First-principles data

Compound; Space group; Case; measured; Functional; Remark; Result
C14 TaMn2; -; -0.8% (0001) biaxial strain; unstrained TaMn2 (P63/mmc): a = 4.806, c = 7.952 Å (diffraction); PBEsol; -; "unit-cell edge length a 4.709 angstrom; c 7.852 angstrom; theoretical density 12.81 g/cm³; average nearest-neighbor distance ⟨d_NN⟩ 2.464 angstrom; minimum distance from Mn to its nearest neighbors 2.281 angstrom; longest Mn–neighbour distance in the first coordination sphere 2.428 angstrom"
cubic ordered Na0.5Li0.5Mn2S4; F-43m; +0.5% (110) biaxial strain; -; PET-OMat-S (machine-learned potential); -; V/N 18.7 Å³ per atom
trigonal S; P3_221; -; S (Fddd): volume 25.76 Å³/atom (298 K, diffraction); r2SCAN+D3(BJ); -; V/N 23.8 Å³ per atom
cubic PtSn; Pm-3m; keeping the CoSn lattice; -; r2SCAN; -; "density of states N(E) averaged over approximately E_F ± 0.2 eV 0.285 states/eV per atom; average v_F 10.52 10⁵ m/s; polycrystalline shear modulus in the Voigt-Reuss-Hill approximation 24.43 GPa; E_VRH 71.64 GPa; stiffness matrix element C11 356.7 GPa; stiffness matrix element C12 350.1 GPa"
zinc-blende ZnS; F-43m; -0.5% uniaxial strain along [110]; unstrained ZnS (F-43m): volume 19.84 Å³/atom (diffraction); PBE+D3(BJ); -; V/N 19.4 Å³ per atom
monoclinic ordered AlP0.5As0.25Sb0.25; Cm; -; -; PBE+D3; doubtful; effective mass of electrons 0.33 m_0
cubic SrMg; Pm-3m; keeping the SrCd lattice; -; PBEsol; -; "density of states N(E) averaged over approximately E_F ± 0.2 eV 0.785 states/eV per atom; average v_F 4.808 10⁵ m/s"
GaBNAs; P3m1; -; -; MACE-MPA-0 (machine-learned potential); without LO-TO splitting; highest phonon wavenumber at q = 0 (without LO–TO splitting) 591 cm⁻¹